Compound & Space group & Theory & Remark & Energy of formation [eV per atom] & experiment \\
\hline
Sb2SrZr & R-3m & DFT-HSE06 & doubtful: it includes the strain energy of another functional's geometry & -0.96 & - \\
Ta7Ni & I4/mmm & DFT-HSE06 & doubtful: it includes the strain energy of another functional's geometry & 0.01 & - \\
In7NP6 & R3m & MACE-MPA-0 (machine-learned potential) & - & -0.12 & - \\
kesterite-type Cu2Se4SnZn & - & DFT-HSE06 & - & -0.53 & formation enthalpy -392 kJ/mol (calorimetry of direct synthesis from the elements) \\
MoNb2Ni & P4/mmm & DFT-r2SCAN & - & -0.09 & - \\
FeMn4Ta5 & P4/mmm & DFT-r2SCAN & - & -0.12 & - \\
MgLaYAl & P-43m & DFT-PBEsol & - & -0.25 & - \\
N3O6TlZn & R3 & vdW-DF-cx & doubtful: it includes the strain energy of another functional's geometry & -0.64 & - \\
CoNiAs & F-43m & DFT-r2SCAN & doubtful & -0.14 & - \\
Hf2Mn3Mo & R-3m & DFT-r2SCAN & doubtful & -0.14 & - \\
RuSi2Zr6 & P-62m & DFT-r2SCAN & - & -0.61 & - \\
CrIr2Mn & P2/m & DFT (LDA) & doubtful: it includes the strain energy of another functional's geometry & -0.24 & - \\